Calculated properties

crystal	symmetry	measured	functional	result
Ba2BeH6	C2	-	HSE	calculated least direct gap 4.23 eV
MoSI	C2/m	-	HSE	calculated least direct gap 0.39 eV
Mg2GeSiO6	R3, No. 146	-	HSE	calculated least direct gap 6.87 eV
Ra2LuNbO6	P6_3mc, No. 186	-	r²SCAN	calculated least direct gap 3.57 eV
hilgardite-type Pb2B5O9I	-	-	HSE	calculated least direct gap 4.15 eV
LuYCl6	C2	-	HSE	calculated least direct gap 6.11 eV
Cs2AgNbS4	Fddd, No. 70	-	HSE	calculated least direct gap 3.27 eV
CsNaWS4	I-4, No. 82	-	HSE	calculated least direct gap 2.90 eV
Cs3Ba2As2I	P4/nmm	-	GGA-PBE	calculated least direct gap 0.82 eV
LuCu5S4	R3m, No. 160	LuCu5S4 (hexagonal Cu5RTe4 type): density 5.6 g/cm³ (X-ray density)	HSE	calculated least direct gap 1.32 eV; density 6.23 g/cm³; energy above competing phases 35 meV/atom
NaAl(SO4)2	C2/m, No. 12	-	r²SCAN	calculated least direct gap 6.83 eV
cubic perovskite RbTaO3	-	-	HSE	calculated least direct gap 3.93 eV; density 8.00 g/cm³; energy above competing phases 63 meV/atom
Sr2CuF6	Cmce, No. 64	-	r²SCAN	calculated least direct gap 1.53 eV
Tl2InCrF6	Fm-3m, No. 225	-	r2SCAN+U	calculated least direct gap 2.44 eV
NaLiPb2F6	Fm-3m, No. 225	-	HSE	calculated least direct gap 5.15 eV
Lu9Al7O24	R-3c, No. 167	-	HSE	calculated least direct gap 5.77 eV; density 7.66 g/cm³
Bi2O3	Cmc2_1, No. 36	Bi2O3 (β, tetragonal, P-421c): band gap 2.58 eV	HSE	calculated least direct gap 3.38 eV
RbAuO2	Cmcm, No. 63	-	r²SCAN	calculated least direct gap 2.33 eV
BiCdO2Cl	P2_1/m, No. 11	-	HSE	calculated least direct gap 4.29 eV; calculated band gap with spin-orbit coupling 3.87 eV; density 6.60 g/cm³; energy above competing phases -49 meV/atom
Al2Te5	C2/m, No. 12	-	HSE	calculated least direct gap 1.85 eV; calculated band gap with spin-orbit coupling 1.39 eV
cubic MgZrF6	-	-	r2SCAN0	calculated least direct gap 10.57 eV; density 3.05 g/cm³; energy above competing phases -2 meV/atom
MgGaSe2Br	I-42d, No. 122	-	HSE	calculated least direct gap 2.78 eV
NO3Cl	Cmc2_1, No. 36	-	rev-vdW-DF2	calculated least direct gap 3.00 eV
CuScP2Se6	P-31c, No. 163	-	HSE	calculated least direct gap 1.87 eV
Cs2AgIBr2	Pnma, No. 62	band gap 3.53 eV (powder, UV-vis absorption)	HSEsol	calculated least direct gap 3.66 eV; density 4.53 g/cm³; energy above competing phases 26 meV/atom
KCuZrS3	Cmcm	optical gap 1.4 eV (at an unstated temperature, by diffuse reflectance, on a powder)	HSEsol	calculated least direct gap 1.46 eV; density 3.82 g/cm³; energy above competing phases -112 meV/atom
HgCdSiTe4	I-4, No. 82	-	HSE	calculated least direct gap 1.35 eV
NaGe2N3	Cmc2_1, No. 36	-	HSE	calculated least direct gap 4.17 eV; density 4.79 g/cm³; energy above competing phases -143 meV/atom
Cu2Ga4Te7	C2, No. 5	Cu2Ga4Te7 (sphalerite, F-43m): optical gap 1.04 eV (300 K, absorption)	HSE	calculated least direct gap 1.39 eV
KOH	R3m, No. 160	-	HSE	calculated least direct gap 5.38 eV
CaCdSe2	R-3m, No. 166	-	r2SCANh	calculated least direct gap 2.90 eV; density 5.27 g/cm³; energy above competing phases 80 meV/atom
Cs2KBiCl6	P2_1/c, No. 14	Cs2KBiCl6 (Fm-3m): optical gap 3.35 eV (powder, diffuse reflectance)	r2SCAN+rVV10	calculated least direct gap 4.49 eV